Calculated properties

We ran r²SCAN on Pd7InSi2 [I4/mmm] and found that its volume is 15.5 Å³ per atom.

We ran r²SCAN+rVV10 on Bi24CrSb7Te48 [Cm] and found that its volume is 35.5 Å³ per atom.

When Bi2O2(SO4) [C2/c] is calculated with HSE, the theoretical Eg^dir is 4.35 eV.

We ran HSE06, as a correction to r²SCAN on a (010) slab of pucherite (bismuth vanadate) and found that its electron affinity χ calculated with HSE06 is 4.38 eV and its ionisation energy calculated with HSE06 is 8.29 eV.

We ran a hybrid's calculation of manganese's light (HSE06 ΔSCF on r²SCAN+U's structure, scaled to measurement) on walstromite (BaCa2Si3O9) and found that its emission energy Eem of Mn²⁺ is 2.16 eV.

When Mg3WN4 [Pmn21] is calculated with HSE, the theoretical Eg^dir is 4.99 eV and the theoretical SOC-corrected band gap is 4.84 eV.

We ran r²SCAN on Rb2LiYF6 [Fm-3m] and found that its ΔEf is -3.60 eV per atom.

We ran GGA-PBEsol on the (10-10) surface of Ti2InN [P63/mmc] and found that its γ_surf is 1.64 J m⁻².

We ran r²SCAN on RbPd3O6 [C2/m] and found that its net spin moment is 0.00 μB/atom.

We ran r²SCAN on a (331) slab of L21 Co2TiGe and found that its E_vac − EF is 3.90 eV.

When carbon at an interstitial site (C_i) in Ag3Cu3P2S8 [P1] is calculated with the study of a defect (r²SCAN, against HSE06's band edges), the mid-gap defect formation energy in the most favourable chemical-potential limit is 3.15 eV and the formation energy of the interstitial with the Fermi level at midgap, referenced to the pure element is 3.15 eV.

When InAl2N3 [Cmc21] is calculated with r²SCAN+rVV10, the density ρ is 4.94 g cm⁻³, the energy above the lowest-energy combination of other phases is 5 meV/atom and the cohesive energy is 5.25 eV per atom.